First-principles data

- orthorhombic C$_6$H$_9$FO$_4$ (P2$_1$2$_1$2$_1$), pressure: 4 GPa: rVV10 softest optical mode frequency at q = 0 (negative if unstable) 51.59 cm-1
- tetragonal Sr$_2$CuInO$_3$S (P4/nmm): HSE06 calculated bandgap 2.01 eV [expt.: band gap = 2.29 eV (powder, diffuse reflectance)]
- rhombohedral CdGeO$_3$ (R$\bar{3}$c): LDA harmonic mean of the directional hole effective masses 1.903 m_0
- Cu6MoO8 (Pm-3), -3.6% uniaxial strain along [110]: r2SCAN atomic volume 10.7 Å3/atom
- ZrGaMg2 (I4/mmm): PET-OMAD-S (machine-learned potential) (remark: without LO-TO splitting) maximum zone-center phonon frequency (no LO-TO splitting) 300 cm-1
- tetragonal Rb$_2$CoF$_4$ (I4/mmm), alternating spin-up and spin-down (101) planes: HSE06 calculated bandgap 4.35 eV
- orthorhombic TaGe$_2$ (Pnma), +1.5% uniaxial strain parallel to [100]: HSE06 DOS within ~0.4 eV of E$_F$ 0.361 states/eV per atom
- orthorhombic Ta$_2$W$_6$NbCo (Amm2): r2SCAN+rVV10 atomic volume 15.9 Å3/atom
- cubic LuGa$_3$ (Pm$\bar{3}$m), lattice parameters set to UGa$_3$ values: r2SCAN DOS within ~0.4 eV of E$_F$ 0.389 states/eV per atom, largest normal-mode wavenumber at the simulation cell's Brillouin-zone center 173.8 cm-1
- monoclinic Ga$_5$P$_3$As$_2$ (C2), biaxial ε$_∥$ = -2%, (010) plane: rSCAN (remark: doubtful) electron effective mass m* 0.30 m_0
- hexagonal VTe$_2$ (P6$_3$mc), pressure: 0.5 GPa: rev-vdW-DF2 dilatation ΔV/V -1.582 %
- monoclinic C$_2$H$_7$ClN$_4$O$_5$ (P2$_1$/c), pressure: 2 GPa: rVV10 softest optical mode frequency at q = 0 (negative if unstable) 63.53 cm-1
- rhombohedral NbReS$_4$ (R3m): rev-vdW-DF2 E$_f$ -0.84 eV/atom
- Ca2GeS4 (P21/m): TASK electron effective mass m* 0.90 m_0
- hexagonal TiNiGe (P$\bar{6}$m2), lattice parameters set to TiIrGe values: PBEsol bulk modulus B$_0$ 108 GPa
- orthorhombic C$_2$N$_2$O (Cmce): DSH calculated minimum vertical band gap 9.714 eV